{"compound": "trigonal Cd4S5Se3Zn4", "space_group": "P3m1", "method": "DFT (LDA)", "calculated energy band gap [eV]": 0.40}
{"compound": "monoclinic HfIr6Sc4Ti", "space_group": "C2/m", "system": "under biaxial strain of -1% in the (100) plane", "method": "r²SCAN+SOC", "calculated energy band gap [eV]": 0.00}
{"compound": "cubic MoPdZr2", "space_group": "Fm-3m", "method": "DFT-HSE06", "calculated energy band gap [eV]": 0.00}
{"compound": "orthorhombic MoN2Ti", "space_group": "Amm2", "system": "constrained to the WMoN2 lattice", "method": "DFT (LDA)", "calculated energy band gap [eV]": 0.00}
{"compound": "monoclinic CaMg5Se6", "space_group": "C2/m", "system": "under 4 GPa", "method": "DFT-r2SCAN", "calculated energy band gap [eV]": 2.93}
{"compound": "monoclinic As3B2In2P", "space_group": "Cm", "method": "DFT-HSE06", "remark": "doubtful", "calculated energy band gap [eV]": 0.22}
{"compound": "monoclinic BeMg3S2SeTe", "space_group": "Cm", "system": "uniaxially strained by +0.8% along [010]", "method": "DD-r²SCANH+SOC", "calculated energy band gap [eV]": 4.13}
{"compound": "wurtzite BP", "system": "under biaxial strain of +1% in the (10-10) plane", "method": "DFT-HSE06", "calculated energy band gap [eV]": 1.80, "measured": "unstrained BP (zinc blende, F-43m): band gap 2.0 eV"}
{"compound": "α-O2Pt", "space_group": "P-3m1", "method": "SCAN+rVV10", "calculated energy band gap [eV]": 1.74, "measured": "O2Pt (P-3m1): band gap 1.8 eV (nanostructure, quoted from Jin et al.)"}
{"compound": "27R-CSi", "system": "uniaxially strained by -2% along [0001]", "method": "DD-r²SCANH", "calculated energy band gap [eV]": 3.16, "measured": "unstrained CSi (4H polytype, P63mc): band gap 3.26 eV"}
{"compound": "rhombohedral MgPb3S4", "space_group": "R-3m", "method": "DFT (LDA)", "calculated energy band gap [eV]": 0.22}
{"compound": "TaTiGe", "space_group": "P-62m", "method": "DFT-HSE06", "calculated energy band gap [eV]": 0.00}